DFT results

* Hf2TiNbN4 [Cmmm], under biaxial strain of -0.5% in the (001) plane: PBEsol lattice constant a 6.219 Å, b 8.758 Å, c lattice constant 3.112 Å, D_calc 10.85 g/cm³, average nearest-neighbor distance 2.170 Å, minimum first-shell distance around N 2.140 Å
* AgGaS2 [P-6m2]: LDA ΔH_f -0.2 eV atom⁻¹ [measured: AgGaS2 (I-42d): formation enthalpy = -302.8 kJ/mol (298 K, EMF)]
* InAl4GaN6 [P3m1], under biaxial strain of +3% in the (10-10) plane: LDA c lattice constant 15.93 Å, D_calc 4.483 g/cm³, average nearest-neighbor distance 1.930 Å, minimum first-shell distance around In 2.072 Å, longest In–X distance (X = first-shell neighbor) 2.218 Å, out-of-plane strain ε_⊥ for the (10-10) orientation -1.938 %
* WReS3Se [Cm]: PBE+D3(BJ) ⟨d⟩ from the Re site to its 6 NNs 2.430 Å
* tetragonal HfO2, under biaxial strain of -1.5% in the (001) plane: HSE06@PBE theoretical E_g^dir 6.590 eV [measured: unstrained HfO2 (phase not stated): smallest direct gap = 5.9 eV]
* LiGaSTe [R3m]: PBEsol ΔH_f -0.8 eV atom⁻¹
* ordered Hf0.5Zr0.5 [P-6m2], under biaxial strain of +2% in the (0001) plane: PBEsol lattice constant a 3.232 Å, c lattice constant 4.986 Å, D_calc 9.931 g/cm³, average nearest-neighbor distance 3.114 Å, minimum first-shell distance around Zr 3.114 Å, longest Zr–X distance (X = first-shell neighbor) 3.232 Å
* Ge3C [P-4m2]: revPBE B_0 81 GPa
* TaHf2VC2 [Cm], on the lattice of TaNb2VC2: PBE average nearest-neighbor distance 2.127 Å, ⟨d⟩ from the Hf site to its 3 NNs 2.239 Å
* NbWO4 [Cmmm], -1.6% uniaxial deformation along [100]: PBEsol (remark: doubtful: the average over energy may be far from the value at the Fermi level itself, and can even change the other way) density of states within about 0.2 eV of the Fermi energy 0.471 states/eV per atom
* Sc5InN6 [Cmmm]: PBE electron effective mass m* 0.26 m0
* ordered Ga0.5Al0.5P [P3m1]: PBEsol average volume per atom 20 A^3/atom
* Ge7S3Se4 [R3m], R3m-type order, 29% pairs of dissimilar atoms: MACE-MPA-0 (machine-learned potential) Hill shear modulus 17.09 GPa, Young's modulus (Voigt–Reuss–Hill average) 44.54 GPa, elastic modulus C11 84.21 GPa, elastic modulus C12 28.26 GPa, elastic modulus C13 29.67 GPa, elastic modulus C33 34.11 GPa
* WCrB8 [C2/m]: WC theoretical bandgap 0.0 eV
* LaTaO4 [P2/c]: PBEsol average volume per atom 14 A^3/atom [measured: LaTaO4 (Cmc21): volume = 13.70 Å³/atom (diffraction)]
* TlScTe2 [P4/mmm]: LDA (remark: doubtful) density of states within about 0.2 eV of the Fermi energy 0.644 states/eV per atom